First-principles data

According to BEEF-vdW, TiCuZnIn [F-43m, #216] has a lowest optical phonon at the zone centre (negative if imaginary) of 129.5 cm⁻¹. At the HSE06 hybrid DFT level, CsNa2ScP2O8 [P-3m1, #164] shows a computed smallest direct gap of 6.311 eV. At the DFT (PBEsol) level, SrFe2Sb2 [P-3m1, #164] shows a magnetic moment of 0.96 μB/atom. At the r²SCAN+rVV10 level, V2Cu3Zn [P4/mmm, #123] shows a formation energy of 0.05 eV/atom. According to HSE12, thallous tungstate [I-42m, #121] (remark: without LO-TO splitting) has a highest zone-center phonon of 960 cm-1. At the r2SCAN meta-GGA level, Zn4SSe2Te [P3m1, #156] shows a formation energy of -0.77 eV/atom. Experiment gives Cu3Sn (phase not stated) a Poisson's ratio of 0.299 (298 K). At the PET-OMAD-S (machine-learned potential) level, Cu3Sn [Pm-3m, #221] shows a Poisson's ratio (Hill average) of 0.361, a longitudinal speed of sound in a polycrystal of 4.137 km/s, a transverse speed of sound in a polycrystal of 1.928 km/s and an elastic Debye temperature of 269.2 K. According to r2SCAN meta-GGA, InGaAl2SbAs3 [Cm] has a formation energy of -0.42 eV/atom. According to DFT (PBEsol), RbNa4AuP2 [R-3m, #166] has a computed smallest direct gap of 0.806 eV. At the HSE06 hybrid DFT level, Fe2CoPd2Ni [P4mm, #99] shows a formation energy of -0.25 eV/atom. At the DFT-LDA level, K2ScInO4 [P2/m, #10] (remark: doubtful) shows a hole mass (harmonic mean over directions) of 1.179 m_e. According to DFT (PBEsol), CaIn2PbI5Br [P1, #1] has a formation energy of -1.02 eV/atom. According to B3LYP, KFeF6 [R-3m, #166] has a lowest optical phonon at the zone centre (negative if imaginary) of 13.62 cm⁻¹. At the OFR2 level, HfTaMo2 [P4/mmm, #123] shows a density of states within about 0.2 eV of the Fermi level of 1.219 states/eV per atom and a mean Fermi velocity of 4.604 10⁵ m/s. At the r2SCAN meta-GGA level, In2Ga2PAs3 [R3m] shows a formation energy of -0.38 eV/atom. Experimentally, unstrained TaS2 (2H, P63/mmc) has a highest zone-centre phonon of 400 cm⁻¹ (Raman spectroscopy). According to r²SCAN+D3(BJ), 4Hb-TaS2 [P63/mmc] (-2.25% biaxial strain in the (11-20) plane, other dimensions held) (remark: without LO-TO splitting) has a highest zone-center phonon of 408 cm-1. At the HSE06 hybrid DFT level, Pb3SO4I2 [Amm2, #38] shows an electron effective mass of 0.43 m_e. At the DFT (PBEsol) level, Lu3Ni2O6 [I4/mmm, #139] (lattice fixed to that of La3Ni2O6) (remark: doubtful) shows a spin polarisation near the Fermi level of -7.95 % and a largest spin moment on one atom of 0.133 μB. According to vdW-DF-C09, RbAuF6 [R-3] has a hole mass (harmonic mean over directions) of 4.610 m_e, a shear modulus (Hill average) of 15.81 GPa, a Young's modulus (Hill average) of 40.39 GPa, an elastic constant C11 of 56.05 GPa and an elastic constant C12 of 20.94 GPa. At the r²SCAN+rVV10 level, Sn2ZnO2Cl2 [C2/m] shows a formation energy of -1.45 eV/atom. At the DFT (PBEsol) level, YScCu2Ge2 [P3m1, #156] (lattice fixed to that of YScAu2Ge2) shows a lowest optical phonon at the zone centre (negative if imaginary) of 73.58 cm⁻¹. At the PET-MAD-S 1.6 (machine-learned potential) level, Lu2Cl3I3 [P-6, #174] shows a lowest optical phonon at the zone centre (negative if imaginary) of 37.55 cm⁻¹. At the WC level, MgHfIrGa [F-43m] shows a density of states within about 0.2 eV of the Fermi level of 0.427 states/eV per atom and a mean Fermi velocity of 4.614 10⁵ m/s. According to PBEsol+D3(BJ), Be3CdSe2Te2 [Fmm2] has an electron effective mass of 0.30 m_e.